With PBEsol on HSE06 bands + spin-orbit coupling, we obtain for antifluorite sodium monosulfide a mean mobility of electrons over crystal directions at 300 K of 85.49 cm²/(V s), a mean electron mobility in the plane of strain at 300 K of 85.49 cm²/(V s) and an electron mobility μe normal to the strain plane at 300 K of 85.49 cm²/(V s).
Calculations on HgMgBi (space group P4/nmm) with DFT-r2SCAN yield a formation energy per atom of -0.1 eV atom⁻¹.
Calculations on rock-salt SrTe (space group Fm-3m) (+2.4% biaxial strain in the (110) plane, other dimensions held) with DFT-PBE (remark: doubtful) yield a me* of 0.37 mₑ.
Calculations on ordered Sc₀.₅Al₀.₅N (space group P4/mmm) with B3LYP yield a calculated lowest direct band-gap energy E_dir of 2.288 eV.
With PET-OMAD-S (machine-learned potential), we obtain for Mg4TeSe3 (space group Cm) a Voigt–Reuss–Hill shear modulus of 12.56 GPa, a Hill Young's modulus EH of 34.35 GPa, a highest Gamma-point phonon wavenumber of the calculated cell of 297.1 1/cm, a mixing energy relative to MgTe and MgSe in the P63mc structure of 14.4 meV/atom, a νH of 0.368 and a polycrystalline longitudinal sound velocity of 4.175 km/s.
Calculations on ZrNbCN (space group I4₁md) with PET-OMat-S (machine-learned potential) (remark: without LO-TO splitting) yield a highest Γ-point phonon frequency of 603 1/cm.
With DFT-PBEsol, we obtain for NaAs₃ (space group R3̄m) a density of 3.112 g/cm3, an avg. NN distance rNN of 2.447 Å, an a-axis lattice constant of 5.147 Å, a lattice constant c of 17.29 Å and an average distance from the As site to its first coordination shell of 2.249 Å.
Experiment gives KCl (Fm-3m) a volume of 31.15 Å³/atom (diffraction). Calculations on muriate of potash with DFT (LDA) yield a cell volume per atom of 28 Å3/atom.